Simulation summary

## Sc2Sb2Se3Te3 (Cm)
PBE+D3(BJ) results
calculated density: 6.064 g cm⁻³
nearest-neighbor distance averaged over all atoms: 2.773 Å
unit-cell edge length a: 13.71 Å
b-axis lattice constant: 3.842 Å
c lattice constant: 9.912 Å
angle β between the conventional lattice vectors a and c: 91.99 degrees

## HfNbTiO6 (Imm2, #44)
DFT-PBE results
calculated density: 7.418 g cm⁻³
nearest-neighbor distance averaged over all atoms: 2.127 Å
unit-cell edge length a: 3.539 Å
b-axis lattice constant: 4.979 Å
c lattice constant: 10.55 Å
mean Nb-site bond distance (CN = 8): 2.144 Å

## Zr3CoNi4Si4 (Pm)
DFT-PBEsol results
calculated density: 6.888 g cm⁻³
nearest-neighbor distance averaged over all atoms: 2.387 Å
unit-cell edge length a: 6.202 Å
b-axis lattice constant: 3.737 Å
c lattice constant: 7.077 Å
angle β between the conventional lattice vectors a and c: 92.56 degrees

## CaF2 (Pnma)
DFT-PBE results
calculated density: 3.342 g cm⁻³
nearest-neighbor distance averaged over all atoms: 2.334 Å
unit-cell edge length a: 6.007 Å
b-axis lattice constant: 3.648 Å
c lattice constant: 7.081 Å
mean Ca-site bond distance (CN = 7): 2.369 Å
experiment: a = 6.018, b = 3.614, c = 7.023 Å (single crystal, single-crystal X-ray diffraction, on the paper's own axes); CaF2 (phase not stated): density 3.1963 g/cm³ (194.5 K)